Simulation summary

When Ni4In2SnSb [Pm] is calculated with MACE-MPA-0 (machine-learned potential), the mean atomic volume is 16.5 Å³ per atom.

When Ba6Ni5O15 [R32] (at a pressure of 3 GPa) is calculated with BEEF-vdW, the mean atomic volume is 14.1 Å³ per atom.

We ran r²SCAN on Ca4Ti3O10 [I4/mmm] and found that its mean atomic volume is 11.9 Å³ per atom.

Experimentally, CuHf2Sb3 (P-4m2) has a volume of 22.03 Å³/atom (diffraction). When CuHf2Sb3 [P-4m2] is calculated with GGA-PBEsol, the mean atomic volume is 21.1 Å³ per atom.

We ran PET-OMAD-S (machine-learned potential) on NbPt5Cu2 [I4/mmm] and found that its mean atomic volume is 14.3 Å³ per atom.

Experimentally, Br (Cmce) has a volume of 32.57 Å³/atom (123 K, diffraction). When Br [C2/m] is calculated with r2SCAN+rVV10, the mean atomic volume is 32.7 Å³ per atom.

When RuIn3 [P42/mnm] ((110)-plane biaxial strain: +1%) is calculated with r²SCAN, the mean atomic volume is 22.9 Å³ per atom.

We ran r²SCAN on TiIrO3 [R3c] and found that its mean atomic volume is 10.8 Å³ per atom.

Experimentally, unstrained Hg2SO4 (P2/c) has a volume of 16.61 Å³/atom (diffraction). When Hg2SO4 [P2/c] (uniaxially strained by -2.4% along [010]) is calculated with rev-vdW-DF2, the mean atomic volume is 16.9 Å³ per atom.

When Y3CoGaS7 [P63] (spin-polarized, FM) is calculated with r²SCAN, the mean atomic volume is 20.5 Å³ per atom.

When LuPd4 [I4/m] is calculated with PET-OMAD-S (machine-learned potential), the mean atomic volume is 16.2 Å³ per atom.

When SrZn4Sn [F-43m] is calculated with AM05, the mean atomic volume is 19.6 Å³ per atom.

We ran PET-MAD-S 1.6 (machine-learned potential) on Hf5Cd4Al [P4/mmm] and found that its mean atomic volume is 20.1 Å³ per atom.

We ran GGA-PBEsol on Ag5HCl4 [I4/mmm] and found that its mean atomic volume is 18.6 Å³ per atom.

We ran PET-OMat-S (machine-learned potential) on Eu3SnZnTe5 [R3m] and found that its mean atomic volume is 32.7 Å³ per atom.

We ran SevenNet-l3i5 (machine-learned potential) on Fe3Pd3Pt2Ni2 [Pm] and found that its mean atomic volume is 13.7 Å³ per atom.

We ran GGA-PBEsol on CuPt2CoAl4 [Cmmm] and found that its mean atomic volume is 13.3 Å³ per atom.

In the lab, SnS (Pnma) shows a volume of 24.19 Å³/atom (diffraction). We ran r²SCAN on β-SnS [Cmcm] and found that its mean atomic volume is 24.7 Å³ per atom.

When InGaAl5P7 [R3m] ((0001)-plane biaxial strain: +1%) is calculated with r²SCAN, the mean atomic volume is 21.5 Å³ per atom.

When BaY2FeO6 [R-3] is calculated with MACE-MPA-0 (machine-learned potential), the mean atomic volume is 15.7 Å³ per atom.

We ran r²SCAN on Hf3Fe [Cmcm] and found that its mean atomic volume is 19.0 Å³ per atom.

When NpAl3 [Pm-3m] is calculated with GGA-PBEsol, the mean atomic volume is 18.6 Å³ per atom.

We ran MACE-MPA-0 (machine-learned potential) on Y2SbTe [Imma] and found that its mean atomic volume is 29.7 Å³ per atom.

When MgLu2B6 [P6/mmm] (P6/mmm ordering, 33% unlike pairs) is calculated with r²SCAN, the mean atomic volume is 10.7 Å³ per atom.